DFT-HSE06 run on mercuric tungstate (I41/a) finished: cell volume per atom = 13 Å³/atom; vs measured: HgWO4 (C2/c): volume 13.47 Å³/atom (295 K, diffraction)